DFT results

crystal & space group & system & functional & magnetic moment [μB/atom] & experiment \\
\hline
ZnCoFeSi & Pmma & periodic 2/2 multilayer & PBEsol & 0.10 & - \\
Co$_8$Fe$_2$WNb & P$\bar{4}$m2 & periodic 1/1 multilayer & r2SCAN & 1.35 & - \\
FeAlAg$_2$Cl$_6$I$_2$ & P1 & periodic 1/1 multilayer & LDA+U & 0.42 & - \\
NiMnPdCo & R$\bar{3}$m & periodic 2/2 multilayer & PBEsol & 0.84 & - \\
xenotime-type dysprosium arsenate & - & - & PBEsol & 0.83 & - \\
Eu2HFCl2 & P-4m2 & 1 + 1 superlattice & WC & 2.33 & - \\
SnCoMn$_2$ & F$\bar{4}$3m & - & HSE06 & 2.25 & saturation moment per atom 0.745 μB (polycrystal, 5 K, SQUID) \\
IrCo4 & C2/m & - & r2SCAN & 1.63 & - \\